Within MGGAC, Bi3SbS2Te4 (space group R3m) (-3.6% biaxial strain in the (0001) plane, other dimensions held) is found to have a theoretical electronic band gap of 0.92 eV.

Within vdW-DF3-opt1, ordered Hg0.5Cd0.5Se (space group P3m1, trigonal) is found to have a theoretical electronic band gap of 0.00 eV.

Within optPBE-vdW, SrMnIrAs2 (strontium manganese iridium arsenide) (space group F222, orthorhombic) (+1.6% uniaxial strain along [001]) is found to have a theoretical electronic band gap of 0.00 eV.

Within TM, Pb2Sn2SeTe3 (space group Cmmm, orthorhombic) (at 1 GPa) is found to have a theoretical electronic band gap of 0.00 eV.

Within HSE06, AlInBi4Se8 (aluminum indium bismuth selenide) (space group P2/m, monoclinic) (+2% uniaxial strain along [100]) is found to have a theoretical electronic band gap of 0.00 eV.

ordered Zr0.5Ti0.5O2 (space group P-42_1m, tetragonal) was studied in HSE06, where its theoretical electronic band gap equals 3.91 eV. In experiments on Zr0.5Ti0.5O2 (alloy, Pbcn), the band gap is 3.65 eV (diffuse reflectance at room temperature).

GaSeS (space group P-1, triclinic) was studied in LDA, where its theoretical electronic band gap equals 0.51 eV.

Within HSE06, Ag2TiF6 (space group P-31m) is found to have a theoretical electronic band gap of 4.38 eV.

Ni3HgAl2 intermetallic (space group P4/mmm, tetragonal) was studied in vdW-DF-C09, where its theoretical electronic band gap equals 0.00 eV.

ordered In0.5Al0.5Te (space group Cm, monoclinic) (-1.5% uniaxial strain along [100]) was studied in M08-HX, where its theoretical electronic band gap equals 3.19 eV.

K2ZrTaN6 (potassium zirconium tantalum nitride) (space group P4/mmm, tetragonal) (P4/mmm order with 33% unlike pairs) was studied in optB88-vdW, where its theoretical electronic band gap equals 0.00 eV.

mercury(I) fluoride (space group I4/mmm, tetragonal) (at 0.5 GPa) was studied in RS-DDH, where its theoretical electronic band gap equals 2.87 eV.

MnCuCo4Sn2 intermetallic (space group P4/mmm, tetragonal) was studied in HISS (remark: doubtful: it relaxed to a cell whose proportions differ from the given one's by over 8%), where its theoretical electronic band gap equals 0.00 eV.

AuLa2LiO2Te2 (space group P-4m2, tetragonal) (on the lattice of LiLa2AuO2Se2) was studied in RS-DDH, where its theoretical electronic band gap equals 2.06 eV.

Within PBEsol+U, stannite Cu2ZnSiTe4 (space group I-42m) (+0.8% biaxial strain in the (001) plane) is found to have a theoretical electronic band gap of 0.45 eV. As measured, unstrained Cu2ZnSiTe4 (tetragonal, I-42m) has a band gap of 1.47 eV.

Within HSE06+D3(BJ), Li2N2C2SO (space group Pm, monoclinic) is found to have a theoretical electronic band gap of 5.32 eV.

Within r2SCAN, Mn2CoPt2Ni3 intermetallic (space group Amm2, orthorhombic) is found to have a theoretical electronic band gap of 0.00 eV.

NaClF (space group I4/mmm) was studied in HSE06, where its theoretical electronic band gap equals 3.64 eV.

NiZn2Al intermetallic (space group P6_3/mmc, hexagonal) was studied in PBEsol, where its theoretical electronic band gap equals 0.00 eV.

C6H11AuCl2S3 (space group P212121) (+2% uniaxial strain along [001]) was studied in LDA, where its theoretical electronic band gap equals 3.11 eV.

Within OFR2, Ni4HfSi3 (nickel hafnium silicide) (space group Cmm2, orthorhombic) is found to have a theoretical electronic band gap of 0.00 eV.

Within HSE06+D3(BJ), Mo2WS4Se2 (space group P3m1, trigonal) is found to have a theoretical electronic band gap of 1.07 eV.

Within BEEF-vdW, Pd2CoSn (space group F-43m) is found to have a theoretical electronic band gap of 0.00 eV.

Nb2WMoO8 (niobium tungsten molybdenum oxide) (space group Cmmm, orthorhombic) was studied in HSE06, where its theoretical electronic band gap equals 0.00 eV.